Formula, Symmetry, System, Theory, Result, observed
ordered Sn0.5Ge0.5N, #46, "biaxial ε∥ = +1%, (001) plane", DFT (PBEsol), lattice constant a 5.688 Å; lattice constant b 7.775 Å; lattice constant c 5.075 Å; density 6.491 g/cm³; mean distance to the nearest neighbour 1.965 Å; shortest distance from Sn to its first shell of neighbours 2.255 Å, -
Ho2Mn12GaGe11, #183, -, DFT (PBE), lattice constant a 5.173 Å; lattice constant c 16.28 Å, -
In2SeS, Pm, -1.2% biaxial strain in the (001) plane, PBE+D3(BJ), lattice constant a 6.769 Å; lattice constant b 3.912 Å; lattice constant c 16.68 Å; density 5.166 g/cm³; mean distance to the nearest neighbour 2.573 Å; shortest distance from S to its first shell of neighbours 2.530 Å, -
HfSn3O8, #42, external pressure of 3 GPa, DFT (PBEsol), lattice constant a 6.343 Å; lattice constant b 14.67 Å; lattice constant c 14.58 Å; density 3.244 g/cm³; mean distance to the nearest neighbour 1.903 Å; mean distance from the Hf site to its 4 nearest neighbours 1.900 Å, -
ordered Cd0.5Zn0.5S, #115, "biaxial ε∥ = -1.5%, (001) plane", DFT (PBE), lattice constant a 3.939 Å; lattice constant c 5.855 Å; density 4.421 g/cm³; mean distance to the nearest neighbour 2.413 Å; shortest distance from Cd to its first shell of neighbours 2.545 Å; longest distance from Cd to its first shell of neighbours 2.545 Å, -
TiTaWN3, #6, external pressure of 1.5 GPa, DFT (r2SCAN), lattice constant a 5.738 Å; lattice constant b 2.888 Å; lattice constant c 7.536 Å; density 12.37 g/cm³; mean distance to the nearest neighbour 2.159 Å; shortest distance from Ti to its first shell of neighbours 2.153 Å, -
CeLaH4, #166, -, DFT (PBEsol), lattice constant a 3.875 Å; lattice constant c 19.06 Å; density 5.691 g/cm³; mean distance to the nearest neighbour 2.348 Å, -
CuO, #131, -, DFT (PBEsol), lattice constant a 2.897 Å; lattice constant c 5.103 Å; density 6.167 g/cm³; mean distance to the nearest neighbour 1.930 Å; shortest distance from Cu to its first shell of neighbours 1.930 Å; longest distance from Cu to its first shell of neighbours 1.930 Å, "CuO (tenorite, C2/c): density 6.5 g/cm³"
Nb3W3C2N4, #8, "biaxial ε∥ = +2.25%, (001) plane", DFT (r2SCAN), lattice constant a 12.56 Å; lattice constant b 3.003 Å; lattice constant c 7.486 Å; density 11.68 g/cm³; mean distance to the nearest neighbour 2.173 Å; shortest distance from N to its first shell of neighbours 2.167 Å, -
L21 LaCu2In, -, -4.5% strain applied along the [111] axis, DFT (PBEsol), lattice constant a 6.749 Å; density 8.250 g/cm³; mean distance to the nearest neighbour 2.762 Å; shortest distance from In to its first shell of neighbours 2.722 Å; longest distance from In to its first shell of neighbours 2.987 Å; mean transverse strain 1.613 %, "unstrained LaCu2In (MnCu2Al type, Fm-3m): a = 6.845 Å"
ordered PbS0.2Te0.8, #139, "biaxial ε∥ = +1.5%, (001) plane", DFT (PBE), lattice constant a 4.652 Å; lattice constant c 32.20 Å; density 7.525 g/cm³; mean distance to the nearest neighbour 3.149 Å; shortest distance from Pb to its first shell of neighbours 2.974 Å; longest distance from Pb to its first shell of neighbours 3.384 Å, -
ordered WS1.5Se0.5, #31, -, PBE+D3(BJ), lattice constant a 3.184 Å; lattice constant b 12.35 Å; lattice constant c 5.509 Å; density 8.318 g/cm³; mean distance to the nearest neighbour 2.428 Å, -
InGeSbTe4, #119, external pressure of 4 GPa, DFT (PBEsol), lattice constant a 5.851 Å; lattice constant c 11.43 Å; density 6.960 g/cm³; mean distance to the nearest neighbour 2.875 Å; shortest distance from Sb to its first shell of neighbours 2.926 Å; longest distance from Sb to its first shell of neighbours 3.011 Å, InGeSbTe4 (trigonal) at ambient pressure: density 6.4722 g/cm³ (X-ray density from lattice parameters)
ZrCuPb2, #129, "biaxial ε∥ = +3.6%, (001) plane", DFT (PBEsol), lattice constant a 4.466 Å; lattice constant c 8.765 Å; density 10.81 g/cm³; mean distance to the nearest neighbour 2.896 Å; shortest distance from Zr to its first shell of neighbours 2.958 Å; longest distance from Zr to its first shell of neighbours 3.310 Å, -
ScN, P63/mmc, +0.75% biaxial strain in the (0001) plane, DFT (LDA), lattice constant a 3.687 Å; lattice constant c 4.400 Å; density 3.780 g/cm³; mean distance to the nearest neighbour 2.129 Å; shortest distance from Sc to its first shell of neighbours 2.129 Å; longest distance from Sc to its first shell of neighbours 2.200 Å, "unstrained ScN (B1, Fm-3m): density 4.21 g/cm³"
Ti9Nb, P-6m2, -1.5% uniaxial strain along [0001], DFT (r2SCAN), lattice constant a 2.941 Å; lattice constant c 23.10 Å; density 5.027 g/cm³; mean distance to the nearest neighbour 2.850 Å; shortest distance from Nb to its first shell of neighbours 2.938 Å; longest distance from Nb to its first shell of neighbours 2.941 Å, -
Pb4S3Se, R-3m, at 3 GPa, DFT (PBE), lattice constant a 4.211 Å; lattice constant c 41.25 Å; density 7.896 g/cm³; mean distance to the nearest neighbour 2.967 Å; shortest distance from S to its first shell of neighbours 2.956 Å; longest distance from S to its first shell of neighbours 2.959 Å, -
Ga3B2P3Sb2, #160, external pressure of 8 GPa, DFT (PBE), lattice constant a 3.687 Å; lattice constant c 46.68 Å; density 5.142 g/cm³; mean distance to the nearest neighbour 2.210 Å; shortest distance from Sb to its first shell of neighbours 2.249 Å; longest distance from Sb to its first shell of neighbours 2.571 Å, -
K2PtC2, #164, +2% strain applied along the [11-20] axis, DFT (r2SCAN), lattice constant a 5.121 Å; lattice constant c 5.196 Å; density 4.123 g/cm³; mean distance to the nearest neighbour 2.095 Å; shortest distance from K to its first shell of neighbours 2.989 Å; longest distance from K to its first shell of neighbours 3.042 Å, "unstrained K2PtC2 (P-3m1): a = 5.123 Å (298 K, neutron powder diffraction)"
La8Ni5B12, #12, -, DFT (PBE), lattice constant a 27.16 Å; lattice constant b 3.930 Å; lattice constant c 8.068 Å; β of the conventional cell 95.00 °, -
Zr3NbMo2N6, Cm, +0.5% biaxial strain in the (010) plane, DFT (r2SCAN), lattice constant a 15.62 Å; lattice constant b 3.097 Å; lattice constant c 5.741 Å; density 7.682 g/cm³; mean distance to the nearest neighbour 2.205 Å; shortest distance from Mo to its first shell of neighbours 2.209 Å, -
ordered Si0.5Ge0.5, #51, -, DFT (PBEsol), lattice constant a 3.927 Å; lattice constant b 3.936 Å; lattice constant c 5.548 Å; density 3.900 g/cm³; mean distance to the nearest neighbour 2.388 Å; shortest distance from Ge to its first shell of neighbours 2.407 Å, -
Ca3RuFeO6, #167, -, PBE+U, lattice constant a 9.340 Å; lattice constant c 10.77 Å, -
cubic PbZrO3, -, external pressure of 4 GPa, DFT (PBEsol), lattice constant a 4.112 Å; density 8.273 g/cm³; mean distance to the nearest neighbour 2.226 Å; shortest distance from Zr to its first shell of neighbours 2.056 Å; longest distance from Zr to its first shell of neighbours 2.056 Å; change in volume -2.215 %, "PbZrO3 (cubic perovskite, Pm-3m) at ambient pressure: density 7.9826 g/cm³ (520 K, X-ray density from lattice constant); PbZrO3 (cubic perovskite, paraelectric, Pm-3m) at ambient pressure: a = 4.16 Å (523 K)"
ordered Co2Si0.25Ge0.75, #44, external pressure of 4 GPa, DFT (PBEsol), lattice constant a 3.905 Å; lattice constant b 9.749 Å; lattice constant c 6.760 Å; density 9.257 g/cm³; mean distance to the nearest neighbour 2.303 Å; shortest distance from Ge to its first shell of neighbours 2.254 Å, -
LiDyPd4, #216, -, DFT (PBEsol), lattice constant a 7.443 Å; density 9.587 g/cm³; mean distance to the nearest neighbour 2.778 Å; shortest distance from Pd to its first shell of neighbours 2.625 Å; longest distance from Pd to its first shell of neighbours 2.638 Å, -
Pb3C2Ge, #156, "biaxial ε∥ = +1.5%, (0001) plane", DFT (PBE), lattice constant a 4.045 Å; lattice constant c 10.21 Å; density 8.239 g/cm³; mean distance to the nearest neighbour 2.404 Å; shortest distance from C to its first shell of neighbours 2.295 Å; longest distance from C to its first shell of neighbours 2.439 Å, -
Ta2WRu, #123, -, DFT (PBEsol), lattice constant a 3.174 Å; lattice constant c 6.356 Å; density 16.78 g/cm³; mean distance to the nearest neighbour 2.748 Å; shortest distance from Ta to its first shell of neighbours 2.747 Å; longest distance from Ta to its first shell of neighbours 2.753 Å, -
Zn2InAs, #194, external pressure of 2 GPa, DFT (PBEsol), lattice constant a 4.751 Å; lattice constant c 7.951 Å; density 6.848 g/cm³; mean distance to the nearest neighbour 2.658 Å; mean distance from the Zn site to its 11 nearest neighbours 2.973 Å, -
ordered CdS0.6Se0.4, #160, external pressure of 2 GPa, DFT (PBEsol), lattice constant a 4.149 Å; lattice constant c 50.92 Å; density 5.356 g/cm³; mean distance to the nearest neighbour 2.520 Å; shortest distance from Cd to its first shell of neighbours 2.496 Å; longest distance from Cd to its first shell of neighbours 2.607 Å, -
Na2TaVO6, #123, -, PBE+U, lattice constant a 3.903 Å; lattice constant c 7.736 Å, -
CaHgOS, P63mc, -, DFT (r2SCAN), lattice constant a 3.852 Å; lattice constant c 12.37 Å; density 6.035 g/cm³; mean distance to the nearest neighbour 2.306 Å; shortest distance from S to its first shell of neighbours 2.594 Å; longest distance from S to its first shell of neighbours 2.594 Å, -